First-principles data

According to r²SCAN, monoclinic Zr3CoS6 (Cm, No. 8) (remark: the magnetic order is undecided) has a largest atom-resolved magnetic moment of 1.56 Bohr magnetons.

At the r2SCAN+rVV10 level, triclinic GeTeSe (P-1, No. 2) shows a net magnetic moment μ of 0.00 Bohr magnetons per atom.

At the r2SCAN+U level, monoclinic VHfO4 (C2/m, No. 12) (remark: the magnetic order is undecided) shows a largest atom-resolved magnetic moment of 0.74 Bohr magnetons, a magnetic polarization J of 0.15 T and an E(lowest non-FM order) − E(FM) of 0.0 meV per magnetic atom.

At the r2SCAN+U level, the (100) surface of Ni4Nb2O9 (Pbcn) shows a surface energy σ of 1.18 J m⁻².

At the r²SCAN level, tetragonal AuNiB (P4/nmm, No. 129) shows a volumetric mass density of 13.03 g cm⁻³, an E_hull (compound itself excluded from the hull) of 283 meV atom⁻¹, an E_coh of 4.64 eV per atom and a total DOS at the Fermi energy of 0.32 per eV per atom.

At the r2SCAN+rVV10 level, Mg3NiSb (R3m) shows a volumetric mass density of 3.95 g cm⁻³, an E_hull (compound itself excluded from the hull) of 58 meV atom⁻¹, an E_coh of 2.87 eV per atom and a total DOS at the Fermi energy of 0.31 per eV per atom.

According to r²SCAN, monoclinic AlZnAgO3 (Cm, No. 8) has a volume per atom of 11.4 Å³ per atom.

At the r2SCAN+rVV10 level, half-Heusler SnInLi (F-43m, No. 216) shows a net magnetic moment μ of 0.00 Bohr magnetons per atom.

At the r²SCAN level, MnCo20Al2B7 (Fm-3m) shows a B_0 of 240 GPa.

At the r²SCAN level, orthorhombic Cr8B (Pmmm, No. 47) shows a largest atom-resolved magnetic moment of 2.49 Bohr magnetons, a magnetic polarization J of 0.06 T and a modulus of the electron spin polarization P(E_F) of 16 %.

At the r²SCAN level, MgBe2H6 (P21) shows a B_0 of 28 GPa.

According to r2SCAN+U, monoclinic ZnCuCsF6 (Cm, No. 8) has a volumetric mass density of 4.62 g cm⁻³ and an E_hull (compound itself excluded from the hull) of 7 meV atom⁻¹.

According to r2SCAN+rVV10, AuAl2TiS5 (Pc) has an E_f of -1.16 eV per atom.

At the r²SCAN level, the (001) surface of monoclinic HfScY2La3BaO12 (P21, No. 4) shows a surface energy σ of 1.05 J m⁻².

According to r²SCAN, Be4N2Se (Fd-3m) has a shear modulus G of 137 GPa and a Young's modulus E of 321 GPa.

According to HSE06, CrS (C2/c) has a largest atom-resolved magnetic moment of 3.41 Bohr magnetons and a magnetic polarization J of 0.00 T. Experimentally, CrS (C2/c) has an ordered moment of 3.4 μB (monoclinic, for Cr, neutron diffraction).

According to r²SCAN, hexagonal BN (P63mc, No. 186) has a volume per atom of 5.9 Å³ per atom. Experiment gives BN (F-43m) a volume of 5.91 Å³/atom (diffraction).

According to r²SCAN, ThFe2SiC (Cmcm) has a shear modulus G of 90 GPa and a Young's modulus E of 224 GPa.

According to a test of r2SCAN's magnetic order (no splitting calculated), orthorhombic Cr3CuTeS4 (Pna21, No. 33) has an average altermagnetic splitting ⟨ΔE⟩ from HSE06 of 0.000 eV.

At the r²SCAN level, the (100) surface of tetragonal Pd7Ni2Sb (P4/nmm, No. 129) shows a surface energy σ of 1.52 J m⁻².

According to a learned potential, on a structure that the potential relaxed and DFT didn't, orthorhombic CuNiSrLi2N2 (Amm2, No. 38) has a V_MLIP (MLIP-relaxed geometry, not DFT-relaxed) of 13.48 Å³ per atom, a MLIP formation energy (MLIP-relaxed structure, no DFT relaxation) of -0.418 eV per atom and a ΔE_MLIP vs. competing phases (MLIP-relaxed, not DFT-relaxed) of 18 meV atom⁻¹.

According to HSE06+D3, cubic In2Tl4Se5 (P4132, No. 213) has a volume per atom of 33.1 Å³ per atom.

According to r2SCAN+rVV10, RhBO3 (R-3c) has a net magnetic moment μ of 0.00 Bohr magnetons per atom.

At the r²SCAN level, Mn2SiO4 (Fddd) shows a largest atom-resolved magnetic moment of 4.08 Bohr magnetons, a magnetic polarization J of 0.00 T and an E(lowest non-FM order) − E(FM) of -58 meV per magnetic atom. Measurements on Mn2SiO4 (tephroite, Pnma) find an ordered moment of 2.56 μB (single crystal, for Mn, 20 K, M1 site, antiferromagnetic component, in applied magnetic field, polarized neutron diffraction).

At the r²SCAN level, orthorhombic PbLi4O4 (Cmcm, No. 63) shows a net magnetic moment μ of 0.00 Bohr magnetons per atom.

According to r²SCAN, Tb6CrTe2 (P-62m) has a volumetric mass density of 8.33 g cm⁻³, an E_hull (compound itself excluded from the hull) of 28 meV atom⁻¹ and a total DOS at the Fermi energy of 0.73 per eV per atom.

At the r²SCAN level, the (112) surface of beta-VAg3O4 shows a surface energy σ of 0.41 J m⁻².

According to r2SCANh, monoclinic Cu3BiCs2S4 (C2/m, No. 12) has a net magnetic moment μ of 0.00 Bohr magnetons per atom.

According to r²SCAN, tetragonal AlCo8 (I4/mmm, No. 139) has a volume per atom of 11.1 Å³ per atom.

At the r²SCAN level, hexagonal BeTa2C (P63/mmc, No. 194) shows a B_0 of 200 GPa.

According to r2SCAN+rVV10, Ti2CO2 (P-6m2) has a net magnetic moment μ of 0.00 Bohr magnetons per atom.

At the r2SCAN+rVV10 level, the (01-1) surface of triclinic MoCs10As14O3SI2 (P1, No. 1) shows a surface energy σ of 0.21 J m⁻².